Simulation summary

At the PET-OMat-S (machine-learned potential) level, ScAlO3 (I4/mcm) shows a volume of 9.6 Å³ per atom. Measurements on ScAlO3 (Pnma) find a volume of 9.30 Å³/atom (diffraction). According to DFT-PBEsol, K₂WTlF₆ (Fm3̄m, No. 225) has a volume of 19.8 Å³ per atom. According to DFT-PBEsol, Os (P63/mmc) (at 7.5 GPa) has a volume of 13.7 Å³ per atom. Experiment gives Os (P63/mmc) at ambient pressure a volume of 13.98 Å³/atom (diffraction). According to DFT (LDA), Ti₃Ir₃GeSi₂ (P6̄2m, No. 189) has a volume of 14.3 Å³ per atom. According to AM05, PbTaGe₂ (Pmm2, No. 25) has a volume of 25.5 Å³ per atom. At the DFT (LDA) level, PdAu₄Cu₃Sn₄ (C2/m, No. 12) (uniaxially strained by +0.8% along [010]) shows a volume of 17.5 Å³ per atom. According to DFT-PBEsol, ZrNbC₂ (R3̄m, No. 166) has a volume of 11.8 Å³ per atom. At the DFT (LDA) level, cubic diamond (carbon) (at 9 gigapascals) shows a volume of 5.4 Å³ per atom. Measurements on C (Fd-3m) at ambient pressure find a volume of 5.67 Å³/atom (303 K, diffraction). According to DFT-PBEsol, manganese disulfide (Fd3̄m, No. 227) (uniaxially strained by +1.5% along [111]) has a volume of 17.2 Å³ per atom. When unstrained MnS2 (Pa-3) is measured, the volume is 18.76 Å³/atom (diffraction). According to DFT-PBEsol, SnSi₂GeS₈ (P2, No. 3) has a volume of 27.4 Å³ per atom. At the DFT-PBEsol level, Mg2Cu (Fddd) (+2% uniaxial strain along [010]) shows a volume of 17.8 Å³ per atom. When unstrained Mg2Cu (Fddd) is measured, the volume is 18.22 Å³/atom (diffraction). At the rigid-ion Morse (force field) level, MgZn₂O₃ (Imm2, No. 44) ((001) in-plane biaxial strain of +1%) shows a volume of 11.8 Å³ per atom. At the r2SCAN+rVV10 level, LuBaPI₂ (P6̄m2, No. 187) (at 6 gigapascals) shows a volume of 36.0 Å³ per atom. At the EAM (force field) level, PtCu₄Al₂ (R3m, No. 160) (uniaxially strained by -0.8% along [0001]) shows a volume of 13.4 Å³ per atom. At the DFT-PBEsol level, Sr₂Hf₂SiCl₅ (Immm, No. 71) ((010) in-plane biaxial strain of +1%) shows a volume of 23.8 Å³ per atom. At the DFT-r2SCAN level, In₄AlP₂Sb₃ (Imm2, No. 44) ((001) in-plane biaxial strain of -1%) shows a volume of 29.6 Å³ per atom. At the MACE-MPA-0 (machine-learned potential) level, Sc₃NO₃ (R3̄m, No. 166) shows a volume of 12.6 Å³ per atom. According to PET-OMat-S (machine-learned potential), LaMg₂Ge₂ (P3̄m1, No. 164) has a volume of 25.4 Å³ per atom. According to MACE-MPA-0 (machine-learned potential), CdHgSe2 (P4/mmm) has a volume of 24.2 Å³ per atom. At the GFN1-xTB (tight binding) level, wurtzite SiGe (P63mc) (+3% biaxial strain in the (0001) plane) shows a volume of 24.2 Å³ per atom. At the DFT-PBE level, CrFeAlSb (P2₁, No. 4) shows a volume of 15.4 Å³ per atom. At the DFT-r2SCAN level, RbNaSe (F4̄3m, No. 216) shows a volume of 35.9 Å³ per atom. According to DFT-PBE, Li₂Pd₃SN₈ (R3̄m, No. 166) has a volume of 10.9 Å³ per atom. At the GFN1-xTB (tight binding) level, wurtzite InN (P63mc) shows a volume of 17.4 Å³ per atom. Experiment gives it a volume of 15.39 Å³/atom (diffraction).